First-principles data

Crystal	Space group	Case	Functional	Computed bandgap energy [eV]	experiment
dimanganese phosphide	I4/mcm	-	mTASK	0.00	Mn2P (P-62m): band gap = 0 eV (a metal, no gap)
CH3BrClF	Pnma	-	r2SCAN+D3(BJ)	2.96	-
GdSn	Pm-3m	on the lattice of LaSn	DFT-HSE06	0.00	-
Sc6CrIr5	Immm	at 3 GPa	DFT-r2SCAN	0.00	-